Calculated properties

At the GGA-PBEsol level, a two-dimensional crystal of ordered In0.75Ga0.25S (on the lattice of In3GaSe4) (remark: doubtful) shows a VBM depth below vacuum of 6.18 eV.

According to GGA-PBEsol, Mn3WP2As2 (Pm) (+3.6% biaxial strain in the (001) plane) has a density of states N(E) averaged over approximately E_F ± 0.2 eV of 0.508 states/eV per atom, a DOS spin polarization near E_F of -26.37 %, a max. atomic spin moment m_s of 2.112 Bohr magnetons, a strain energy of 27.24 meV per atom and an average of the two in-plane principal stresses (tension taken as positive) of 8.381 GPa.

At the GGA-PBEsol level, ZnSiPAs (R3m) (-3% biaxial strain in the (0001) plane) shows a D(E_F) of 0.324 states/eV per atom and a mean Fermi velocity ⟨v_F⟩ of 4.936 10⁵ m/s.

According to PBE+U, NaCuMnF6 (P42nm) has a computed band gap on the k-point mesh, which may exceed the true gap (0 if below 0.1 eV) of 0.23 eV.

At the GGA-PBE level, TiMoCoAl5 intermetallic (P4/mmm) shows an elastic stiffness c33 of 229.1 GPa, an elastic stiffness c44 of 90.06 GPa and a Poisson's ratio from the Hill-averaged bulk and shear moduli of 0.294.

At the TPSS level, tin bismuth bromide (SnBiBr) (P3m1) shows a mean Fermi velocity ⟨v_F⟩ of 3.504 10⁵ m/s.

According to r²SCAN, copper manganese tin sulfide (Cu2MnSnS4) (Fmm2) has a max. atomic spin moment m_s of 4.233 Bohr magnetons. In the lab, Cu2MnSnS4 (I-42m) shows an ordered moment of 4.28 μB (for Mn, at 2 K, by neutron diffraction, on a single crystal).

According to GGA-PBEsol, Ga3PAsSb (Imm2) has an arithmetic mean of the Voigt and Reuss shear moduli of 40.19 GPa, a Hill-averaged Young's modulus of 100.4 GPa, a Poisson's ratio from the Hill-averaged bulk and shear moduli of 0.248, a calculated Vickers hardness (empirical relation) of 6.069 GPa and a polycrystalline P-wave velocity of 4.841 km s⁻¹.

At the GGA-PBE level, BaScGeH (P-6m2) shows a lowest optical phonon frequency at Γ (imaginary shown as negative) of -77.37 cm^-1.

According to r²SCAN, RuRh (R-3m) (-1.5% biaxial strain in the (11-20) plane) has a volume of 13.4 Å³ per atom.

At the rSCAN level, magnesium lutetium carbide (MgLu2C2) (P-3m1) shows a volume of 15.0 Å³ per atom.

At the GGA-PBEsol level, anatase-type ZrO2 (I41/amd) (-3% biaxial strain in the (110) plane) (remark: doubtful) shows an orientationally averaged effective hole mass (harmonic average) of 1.676 m₀.

According to GGA-PBEsol, zirconium tantalum titanium silicide (ZrTaTi2Si4) (Pmmm) (at 6 GPa) has a volume of 14.7 Å³ per atom.

According to PBE+rVV10L, ordered YTa0.5Nb0.5O4 (C2) has a computed electronic band gap of 3.62 eV.

At the GGA-PBEsol level, Na2Mn3VO8 (R-3m) (at 8 GPa) shows a lattice parameter a of 5.831 Å, a lattice parameter c of 14.47 Å, a density of 4.557 g/cm³, a nearest-neighbor distance averaged over all atoms of 1.942 Å, a minimum first-shell coordination distance d_min of V of 1.946 Å and a distance from vanadium to the furthest atom in its first coordination sphere of 1.946 Å.

At the MACE-MPA-0 (machine-learned potential) level, TaNi3Cu3Ga intermetallic (Pmmm) shows a lowest optical phonon frequency at Γ (imaginary shown as negative) of 96.83 cm^-1.

According to r²SCAN, Al5P4As (I-4) (+2.4% uniaxial strain along [001]) has a volume of 21.1 Å³ per atom.

According to SevenNet-l3i5 (machine-learned potential), molybdenum phosphide (MoP) (P6_3/mmc) (+3% biaxial strain in the (0001) plane) has a volume of 14.9 Å³ per atom. Experimentally, unstrained MoP (P-6m2) has a volume of 14.35 Å³/atom (diffraction).

According to LDA, Hf2CAl (Imm2) (remark: doubtful: it includes the strain energy of another functional's geometry) has an enthalpy of formation of -0.28 eV per atom.

At the LDA level, MgAgAs-type LuNiSb (remark: without LO-TO splitting) shows a maximum zone-center phonon frequency (no LO-TO splitting) of 203 cm^-1.

According to GGA-PBE, niobium vanadium nitride (NbVN2) (P3m1) (+2% uniaxial strain along [1-100]) has a volume of 12.0 Å³ per atom.

At the GGA-PBE level, L10 NiFe (P4/mmm) (+0.5% biaxial strain in the (001) plane) shows a density of states N(E) averaged over approximately E_F ± 0.2 eV of 0.640 states/eV per atom, a mean Fermi velocity ⟨v_F⟩ of 4.498 10⁵ m/s, a DOS spin polarization near E_F of -48.29 %, a max. atomic spin moment m_s of 2.656 Bohr magnetons, a strain energy of 0.478 meV per atom and an average of the two in-plane principal stresses (tension taken as positive) of 1.476 GPa. As measured, unstrained Fe0.5Ni0.5 (alloy, Fm-3m) has an ordered moment of 2.6 μB (for Fe, neutron diffraction and magnetometry).

At the LAK level, Sn (P4/nmm) (+2% uniaxial strain along [001]) (remark: doubtful: it relaxed to a cell whose proportions differ from the given one's by over 8%) shows a volume of 31.7 Å³ per atom. Experiment gives unstrained Sn (I41/amd) a volume of 27.05 Å³/atom (diffraction).

According to r²SCAN, ordered Sn0.5Ge0.5O2 (Cmmm) (-0.75% uniaxial strain along [010]) has a computed electronic band gap of 1.77 eV.

According to r²SCAN, TaPbSe2 (P-6m2) (at 4 GPa) has a density of states N(E) averaged over approximately E_F ± 0.2 eV of 0.385 states/eV per atom and a mean Fermi velocity ⟨v_F⟩ of 5.338 10⁵ m/s.

According to WC, lanthanum cobalt copper antimonide (La2CoCuSb4) (P-4m2) (-1.5% biaxial strain in the (001) plane) has a computed electronic band gap of 0.00 eV.

According to GGA-PBEsol, GeSi5C5Sn (Pm) (-1% biaxial strain in the (001) plane) has a density of states N(E) averaged over approximately E_F ± 0.4 eV of 0.121 states/eV per atom, a strain energy of 2.691 meV per atom and an average of the two in-plane principal stresses (tension taken as positive) of -3.246 GPa.

According to GGA-PBE, TiSi (Cmmm) (-2.4% uniaxial strain along [001]) (remark: without LO-TO splitting) has a maximum zone-center phonon frequency (no LO-TO splitting) of 368 cm^-1.

According to GGA-PBEsol, copper nickel tin sulfide (Cu2NiSnS4) (I-4) (-1.5% biaxial strain in the (001) plane) has an ε_⊥ (normal to the (001) plane) of 2.085 %.

According to GGA-PBE, barium lanthanum gallium oxide (BaLaGaO4) (I4mm) (+3% uniaxial strain along [001]) has a lowest optical phonon frequency at Γ (imaginary shown as negative) of 80.01 cm^-1, a direction-averaged optical dielectric constant of 4.734, a mean long-wavelength refractive index of 2.176 and an optical anisotropy Δn (n_e − n_o) of 0.091.

At the mBJ level, rutile NiF2 (P42/mnm) (+1.6% uniaxial strain along [110]) shows a max. atomic spin moment m_s of 1.860 Bohr magnetons. Measurements on unstrained NiF2 (rutile, P42/mnm) find an ordered moment of 2 μB (for Ni).

According to GGA-PBEsol, tin oxide (SnO2) (C222_1) (remark: doubtful) has an orientationally averaged effective hole mass (harmonic average) of 6.484 m₀.